First-principles data

PET-OMat-S (machine-learned potential) predicts that TaV2 Laves phase (Fd-3m, cubic) (-3% uniaxial strain along [110]) has a strain energy of 4.738 meV per atom and an applied uniaxial stress (σ > 0 for tension) of -3.576 GPa.

GGA-PBEsol predicts that TiRuSi2 (Pmn21) has an enthalpy of formation of -0.7 eV/atom.

GGA-PBEsol predicts that MnGa2Al6 (P-62m, hexagonal) has an enthalpy of formation of -0.1 eV/atom.

PET-MAD-S 1.6 (machine-learned potential) predicts that CsKH2I4 (I422) (remark: without LO-TO splitting) has a top zone-centre optical mode of 839 cm^-1.

WC gives VCrNi8 (P4/m, tetragonal) (remark: doubtful: it includes the strain energy of another functional's geometry) a ΔH_mix relative to VNi4 (I4/m) and CrNi4 (I4/m) of -1.049 meV per atom.

MS-B86bl predicts that TiIr (Cmcm, orthorhombic) has a density of electronic states g(E) within roughly 0.2 eV on either side of the Fermi level of 0.769 states/eV per atom.

HSE gives SnSTe (I212121, orthorhombic) an a-axis lattice constant of 6.105 angstrom, a unit-cell parameter b of 6.726 angstrom, a lattice parameter c of 10.50 angstrom, a crystal density of 4.287 g/cm^3, a mean nearest-neighbour distance of 2.531 angstrom and a shortest bond length from Te to its first coordination sphere of 2.741 angstrom.

rSCAN predicts that Si (Ia-3, cubic) (+2.4% uniaxial strain along [111]) has a calculated bandgap of 0.0 eV. In the lab, unstrained Si (Ia-3) shows a band gap of 0.03 eV (far-infrared transmission).

r²SCAN predicts that LaOs2Si2 (I4/mmm) has a phonon contribution to the basal-plane electrical resistivity at 300 K of 27.64 μΩ·cm, a phonon resistivity ρph parallel to c at T = 300 K of 11.49 μΩ·cm, a dimensionless electron–phonon coupling λel-ph of 0.263 and a 300 K electron mean free path of 8.938 nm.

HISS+SOC predicts that In2GaAlSb3P (P1) (remark: doubtful: it includes the strain energy of another functional's geometry) has a ΔH_mix relative to In2GaAlP4 (I-4) and In2GaAlSb4 (I-4) of 29.31 meV per atom.

GGA-PBEsol predicts that NaInGeF6 (P312, trigonal) has a directional harmonic mean hole mass ⟨1/mh*⟩⁻¹ of 1.353 m0, a G_VRH of 7.83 GPa, a Hill-averaged Young's modulus of 21.28 GPa, an elastic constant C11 of 43.68 GPa, an elastic constant C12 of 29.04 GPa and an elastic constant C13 of 17.17 GPa.

r²SCAN predicts that Pt3TeS5 (Cm, monoclinic) has a calculated bandgap of 0.0 eV.

GGA-PBEsol gives B2 PdAl (Pm-3m) (+3.38% shear strain between [110] and [001]) (remark: without LO-TO splitting) a top zone-centre optical mode of 261 cm^-1.

PET-OMat-S (machine-learned potential) gives Sc4InGaN6 (C2/m, monoclinic) a bulk modulus of 187 GPa.

GGA-PBEsol predicts that MoWGe4 (Cmmm) (at 3 GPa) has a density of electronic states g(E) within roughly 0.2 eV on either side of the Fermi level of 0.252 states/eV per atom.

HSE gives ordered RbIBr0.5Cl0.5 (Cm, monoclinic) (+3.38% shear strain between [001] and [010]) a calculated bandgap of 3.0 eV.

r²SCAN predicts that RhAu2Zn3 (P4/mmm) (on the lattice of RhNi2Zn3) has a mean nearest-neighbour distance of 2.494 angstrom and an average of the 14 shortest interatomic distances from the Au site of 2.695 angstrom.

v2-sregTM gives CoPdAgIn (Pmmm, orthorhombic) (+3% shear strain between [001] and [010]) a density of electronic states g(E) within roughly 0.2 eV on either side of the Fermi level of 0.410 states/eV per atom, a mean magnitude of the group velocity on the Fermi surface of 4.893 10⁵ m/s, a spin polarisation in the vicinity of the Fermi level of -12.64 % and a maximum site-projected spin moment of 1.723 Bohr magnetons.

AM05 gives keutschite (AgCu2AsS4) (remark: doubtful: it includes the strain energy of another functional's geometry) an enthalpy of formation of -0.1 eV/atom.

GGA-PBEsol gives Zn2GaPN4 (I-4) a lowest zone-centre optic mode frequency (negative when imaginary) of 169.3 cm^-1, an average high-frequency dielectric constant of 5.526, a directionally averaged long-wavelength refractive index of 2.351 and a ne − no of -0.013.

PET-OMat-S (machine-learned potential) predicts that ordered Sr2Si0.5Ge0.5O4 (F222, orthorhombic) (+2.25% shear strain between [100] and [001]) (remark: without LO-TO splitting) has a top zone-centre optical mode of 845 cm^-1.

GGA-PBEsol predicts that Ca2Zn2GeSn (P-6m2) has a crystal density of 5.004 g/cm^3, a mean nearest-neighbour distance of 2.767 angstrom, an a-axis lattice constant of 4.431 angstrom, a lattice parameter c of 7.851 angstrom and an average of the 12 shortest interatomic distances from the Ca site of 3.225 angstrom.

GGA-PBEsol gives Cu4TiTe4 (I-42m, tetragonal) (remark: without LO-TO splitting) a top zone-centre optical mode of 282 cm^-1.

v2-sregTM gives RuPt2Al4 (R-3m, rhombohedral) a density of electronic states g(E) within roughly 0.2 eV on either side of the Fermi level of 0.266 states/eV per atom.